formula  space group  case  observed  functional  remark  result
rock-salt InSb  Fm-3m  -0.5% uniaxial strain along [111]  -  PBEsol  doubtful: the k-mesh, or the interpolation on it, may be too coarse  electronic DOS in a window of about ±0.2 eV centered on the Fermi energy 0.618 states/eV per atom; ⟨vF⟩ 10.11 10⁵ m/s
tetragonal PbFe2SnO6  P4/mmm  -  -  PBEsol  -  largest atomic spin magnetic moment 2.531 μ_B
1T-SnSSe  -  +1.2% biaxial strain in the (0001) plane  -  PBE+D3(BJ)  -  mean atomic volume 24.3 Å3/atom
tetragonal Ag2GaAlS4  I-4  +1.6% biaxial strain in the (001) plane  -  PBE  -  computed minimum direct energy gap 1.474 eV
α-BiB3O6  C2  -1.6% uniaxial strain along [001]  unstrained BiB3O6 (C2): refractive index = 1.757 (single crystal, at 1064 nm, least principal value, 298 K); unstrained BiB3O6 (monoclinic, C2): electronic permittivity = 2.9 (single crystal, along b, 300 K, polarized IR reflectivity)  PBEsol  -  lowest zone-centre optic mode frequency (negative when imaginary) 129.5 1/cm; orientationally averaged electronic relative permittivity εr,∞ 3.535; mean long-wavelength refractive index 1.880
monoclinic Y3Sc2Ga3N8  Cm  -  -  r²SCAN+rVV10  doubtful  hole effective mass (harmonic mean over directions) 1.994 mₑ
rhombohedral Sc2YAlO6  R3  -  -  MACE-MPA-0+D3(BJ) (machine-learned potential)  -  mean atomic volume 11.6 Å3/atom
trigonal TaNbC2  P-3m1  -  -  MACE-MPA-0 (machine-learned potential)  -  G_Hill 196.0 GPa; E_Hill 497.2 GPa; Γ-point frequency of the computational cell's topmost phonon branch 676.7 1/cm; energy per atom referenced to the P3m1 atomic arrangement 0.484 meV/atom; Voigt-Reuss-Hill Poisson ratio ν_VRH 0.268; longitudinal sound velocity vl (polycrystalline) 7.521 km s⁻¹